GaAl3B2P6 (Cm), -1.5% (100) biaxial strain | PET-MAD-S 1.6 (machine-learned potential) | V/N 17 Å^3/atom
BaSrZr2O6 (Amm2), -2.4% uniaxial strain parallel to [001] | r2SCAN meta-GGA | V/N 14 Å^3/atom
Sn2Ge2STe3 (Cm), -1% (010) biaxial strain | PET-MAD-S 1.6 (machine-learned potential) | V/N 28 Å^3/atom
In7P6As (R3m), +0.8% (0001) biaxial strain | PET-OMat-S (machine-learned potential) | V/N 27 Å^3/atom
CaSnZr2O6 (P4/mmm) | DFT (PBE) | V/N 14 Å^3/atom
Ti2Si3C5 (P3m1), -0.5% uniaxial strain parallel to [0001] | DFT-LDA | V/N 11 Å^3/atom
Y9Fe10Si10 (Immm) | DFT (PBE) | V/N 17 Å^3/atom
LaInBi (I41md) | revPBE | V/N 34 Å^3/atom
La2FeAlO6 (R-3), +1.6% (0001) biaxial strain | PET-OMat-S (machine-learned potential) | V/N 12 Å^3/atom
Zn6SeTe5 (P3m1), -2% uniaxial strain parallel to [1-100] | DFT (PBEsol) | V/N 27 Å^3/atom
ordered Ga0.5Al0.5N (Cm), +2.4% (001) biaxial strain | SevenNet-l3i5 (machine-learned potential) | V/N 12 Å^3/atom
Li2TaSbO6 (R-3) | SevenNet-l3i5 (machine-learned potential) | V/N 11 Å^3/atom
antifluorite Mg2Ge (Fm-3m) | DFT-LDA | V/N 21 Å^3/atom
ordered HgS0.5Te0.5 (P3m1) | r2SCAN meta-GGA | V/N 31 Å^3/atom
FeCo4Ni3 (P-4m2) | DFT (PBEsol) | V/N 10 Å^3/atom
antifluorite Li2Te (Fm-3m) | r2SCAN meta-GGA | V/N 23 Å^3/atom [experiment: volume = 22.93 Å³/atom (diffraction)]
BeCdNF (P3m1), at 5 GPa | DFT (PBEsol) | V/N 13 Å^3/atom
hcp Y (P63/mmc), at 1.5 GPa | PET-MAD-S 1.6 (machine-learned potential) | V/N 32 Å^3/atom [experiment: Y (P63/mmc) at ambient pressure: volume = 33.18 Å³/atom (diffraction)]
Cd3TeS2 (Cmc21) | DFT-LDA | V/N 27 Å^3/atom
zinc blende ZnO | DFT (PBE) | V/N 12 Å^3/atom [experiment: ZnO (P63mc): volume = 11.90 Å³/atom (293 K, diffraction)]
RuO2 (P42/mnm), -1.2% (001) biaxial strain | DFT (PBEsol) | V/N 10 Å^3/atom [experiment: unstrained RuO2 (P42/mnm): volume = 10.46 Å³/atom (diffraction)]
Ni2In-type Co2Ge | PET-MAD-S 1.6 (machine-learned potential) | V/N 11 Å^3/atom
InAl2N3 (Cm) | PET-OMat-S (machine-learned potential) | V/N 12 Å^3/atom
Sr2ZrPbO6 (Fm-3m) | DFT (PBEsol) | V/N 14 Å^3/atom
TlCl (Pm-3m) | MS2 | V/N 27 Å^3/atom [experiment: volume = 29.68 Å³/atom (diffraction)]
InGaAl2AsP2Sb (Pm) | PET-MAD-S 1.6 (machine-learned potential) | V/N 24 Å^3/atom
WAs2 (I4/mmm) | DFT (PBE) | V/N 19 Å^3/atom
NaZn2Ge2 (I4/mmm) | DFT-LDA | V/N 18 Å^3/atom
Li3SbS4 (I-43m) | rSCAN | V/N 20 Å^3/atom
MgLa2O4 (I4/mmm) | SevenNet-0 (machine-learned potential) | V/N 14 Å^3/atom
KLaSn2O6 (P4/mmm), +0.8% (001) biaxial strain | r2SCAN meta-GGA | V/N 14 Å^3/atom
4H-SiC (P63mc), +1% uniaxial strain parallel to [0001] | DFT (PBE) | V/N 11 Å^3/atom [experiment: unstrained SiC (R3m): volume = 10.33 Å³/atom (diffraction)]